Computed values

- ordered Hf$_{0.5}$Ti$_{0.5}$Nb$_{0.5}$Ta$_{0.5}$C$_2$ (space group P-1, no. 2), -0.8% biaxial strain parallel to (100): HSE12 average DOS within approximately ±0.4 eV of the Fermi level 0.213 states/eV per atom
- Cu3SbS4 (space group P-43m): optB88-vdW average DOS within approximately ±0.2 eV of the Fermi level 0.490 states/eV per atom
- Ni2SnSb (space group P-6m2): r2SCAN formation enthalpy -0.27 eV per atom
- TaV2 (space group Cmmm): PBEsol average volume per atom 14.6 Å^3/atom; vs experiment: TaV2 (Fd-3m): volume = 15.29 Å³/atom (diffraction)
- Rh$_2$GeAs (space group Pmc2$_1$, no. 26): MACE-MPA-0 (machine-learned potential) Voigt–Reuss–Hill shear modulus 65.78 GPa, polycrystalline Young's modulus (Hill) 172.8 GPa, Poisson's ratio (Hill) 0.314, aggregate compressional wave velocity V$_P$ 5.104 km/s, polycrystalline shear wave velocity 2.659 km/s, Debye temperature from elastic constants 353.2 K
- MoMnCu6 (space group P-6m2), on the lattice of MoMnCo6: HSE06 average DOS within approximately ±0.2 eV of the Fermi level 0.325 states/eV per atom, DOS spin polarization near E$_F$ -25.86 %, highest spin moment of any atom 4.419 μB
- Ti5Cd3 (space group Cmmm): PET-MAD-S 1.6 (machine-learned potential) lowest optical phonon frequency at Γ (imaginary shown as negative) 90.90 1/cm
- BeZn2SeTe2 (space group Imm2): HSE06 a 4.092 Å, length of lattice vector b 12.39 Å, c-axis length 5.823 Å, crystal density 5.332 g/cc, mean nearest-neighbour distance 2.420 Å
- LaSi2 (space group I41/amd), on the lattice of YSi2: r2SCAN average DOS within approximately ±0.2 eV of the Fermi level 0.436 states/eV per atom
- Fe$_3$B (space group I-42m, no. 121): MVS computed bandgap 0.00 eV
- Zn$_4$InPbSi$_2$As$_8$ (space group Amm2, no. 38), [010] axis strained uniaxially by -1%: SevenNet-l3i5 (machine-learned potential) average volume per atom 24.5 Å^3/atom
- MnRh$_2$Ga (space group Fm-3m, no. 225): r2SCAN c$_{12}$ 149.1 GPa, c$_{44}$ 115.4 GPa, highest spin moment of any atom 3.815 μB, Poisson's ratio (Hill) 0.293, aggregate compressional wave velocity V$_P$ 5.632 km/s, polycrystalline shear wave velocity 3.045 km/s
- ZnSnSSe (space group P6$_3$mc, no. 186), +1% biaxial strain parallel to (0001): rev-vdW-DF2 harmonic average of the effective mass of holes over crystal directions 0.575 m_e, strain energy per atom 1.206 meV per atom, mean in-plane stress (negative in compression) 0.799 GPa
- IrCo$_4$Pt$_2$ (space group R3m, no. 160): r2SCAN average DOS within approximately ±0.2 eV of the Fermi level 0.880 states/eV per atom, DOS spin polarization near E$_F$ -44.48 %, highest spin moment of any atom 2.013 μB
- LiCd$_2$GaS$_4$ (space group I-4, no. 82): MACE-MPA-0 (machine-learned potential) formation enthalpy -0.84 eV per atom
- Hf$_2$Si$_2$CGe$_3$ (space group Cmm2, no. 35): PBEsol computed bandgap 0.00 eV
- TiIr (space group P4/mmm, no. 123), uniaxial ε_[110] = +1.6%, ε$_⊥$ = 0: r2SCAN mean nearest-neighbour distance 2.703 Å, minimum distance from Ti to its nearest neighbors 2.703 Å, first-shell Ti bond distance (max.) 2.943 Å
- W3PtS6Se2 (space group P3m1): HLE17 average DOS within approximately ±0.4 eV of the Fermi level 0.405 states/eV per atom
- CrAg$_3$Te$_4$ (space group Imm2, no. 44): PBEsol+DMFT computed bandgap 0.00 eV
- CaZn$_7$O$_8$ (space group P3m1, no. 156): PBEsol harmonic average of the effective mass of holes over crystal directions 0.575 m_e
- ordered Hf$_{0.8}$Zr$_{0.2}$Se$_{1.6}$Te$_{0.4}$ (space group P3m1, no. 156): rev-vdW-DF2 average DOS within approximately ±0.4 eV of the Fermi level 0.197 states/eV per atom
- IrCuAl2 (space group Cmme): PBEsol average DOS within approximately ±0.2 eV of the Fermi level 0.083 states/eV per atom
- ordered Ba$_{0.25}$Ca$_{0.75}$Se (space group Imma, no. 74): PET-OMAD-S (machine-learned potential) polycrystalline shear wave velocity 2.567 km/s, Debye temperature from elastic constants 278.9 K
- Ba$_2$CoZnO$_2$S$_2$ (space group P3m1, no. 156), +3.6% biaxial strain parallel to (0001), zero out-of-plane strain: PBEsol net spin moment 0.38 μ_B/atom
- NbRu$_4$Ge$_3$ (space group Pmmm, no. 47): PET-MAD-S 1.6 (machine-learned potential) formation enthalpy -0.23 eV per atom
- Pu$_2$InGe (space group P4/mmm, no. 123): PBEsol (remark: not the ground state) crystal density 12.50 g/cc, mean nearest-neighbour distance 3.156 Å, a 4.463 Å, c-axis length 4.506 Å, ⟨d$_{NN}$⟩ (Ge site, 12-fold coordination) 3.166 Å
- AuPbBi (space group P3m1, no. 156), +2% biaxial strain parallel to (0001): r2SCAN (remark: doubtful) strain energy per atom 2.116 meV per atom
- Sn5SSe3Te (space group I4mm), +2% uniaxial strain along [001], other dimensions held: r2SCAN strain energy per atom 2.218 meV per atom, stress along the uniaxial loading direction (positive for tension) 1.227 GPa
- PbHg$_2$ZnSe$_4$ (space group R3m, no. 160): r2SCAN harmonic average of the effective mass of holes over crystal directions 0.297 m_e
- MgAu2Al (space group Fm-3m): HSE06 average volume per atom 16.8 Å^3/atom
- Al$_3$PAs$_2$ (space group P-3m1, no. 164): r2SCAN (remark: doubtful) average DOS within approximately ±0.2 eV of the Fermi level 0.318 states/eV per atom
- Hf$_2$VS$_4$Te$_2$ (space group P3m1, no. 156): rev-vdW-DF2 average DOS within approximately ±0.2 eV of the Fermi level 0.397 states/eV per atom, DOS spin polarization near E$_F$ 53.42 %, highest spin moment of any atom 1.277 μB